Calculated properties

In2AlP2As in P3m1, #156
functional: PBEsol
K_0: 69 GPa

GeSi3 in P3m1, #156
functional: PBEsol
K_0: 87 GPa

TiMo2B6 in R-3m, #166
functional: PET-OMAD-S (machine-learned potential)
K_0: 249 GPa

Ru2CuAl in I-4m2, #119
functional: r2SCAN
K_0: 225 GPa

TiSi2C3 in I-4m2, #119, +3% (001) biaxial strain
functional: PBEsol
K_0: 175 GPa

wurtzite BeTe in P63mc
functional: PBEsol
K_0: 61 GPa
experiment: BeTe (zinc blende (B3), F-43m): bulk modulus = 66.8 GPa (powder, 300 K)

VTaNb2C4 in I-4m2
functional: r2SCAN
K_0: 316 GPa

GaInN2 in P-4m2
functional: PET-OMAD-S (machine-learned potential)
K_0: 152 GPa

hcp osmium
functional: PBEsol
K_0: 444 GPa
experiment: bulk modulus = 412 GPa

rock-salt barium monosulfide, -1.5% (111) biaxial strain
functional: PBEsol
K_0: 50 GPa
experiment: BaS (Fm-3m): bulk modulus = 55.1 GPa (powder, isothermal, pressure derivative assumed 5.5, static compression)

Sc2InYN4 in R-3m, #166
functional: PET-OMAD-S (machine-learned potential)
K_0: 177 GPa

delta′-LiAl3 in Pm-3m
functional: PBEsol
K_0: 67 GPa

CuAu-type InGaP2, +1% (001) biaxial strain
functional: PBEsol
K_0: 71 GPa

B1 yttrium monoantimonide
functional: PBEsol
K_0: 65 GPa
experiment: bulk modulus = 58 GPa (synchrotron powder X-ray diffraction under pressure)

NbMo in Pm-3m, #221
functional: LDA
K_0: 242 GPa

TaSbS2 in P-6m2
functional: PET-OMat-S (machine-learned potential)
K_0: 86 GPa

α-germanium, -0.75% (001) biaxial strain
functional: PBEsol
K_0: 71 GPa
experiment: unstrained Ge (4-coordinated, Fd-3m): bulk modulus = 75 GPa

SnPb3Te4 in Pm-3m, #221
functional: PBEsol
K_0: 46 GPa

B2 WMo
functional: PBEsol
K_0: 304 GPa

CsCl-type RuHf
functional: PBEsol
K_0: 216 GPa

AuAlGa in F-43m, 1 + 1 superlattice
functional: PET-OMAD-S (machine-learned potential)
K_0: 95 GPa

HgZn2SSe2 in I-4m2, #119
functional: PBE
K_0: 55 GPa

rock-salt scandium monoarsenide in Fm-3m, #225, at p = 15 GPa
functional: PET-OMAD-S (machine-learned potential)
K_0: 149 GPa

TaAs in Fdd2
functional: PBEsol
K_0: 192 GPa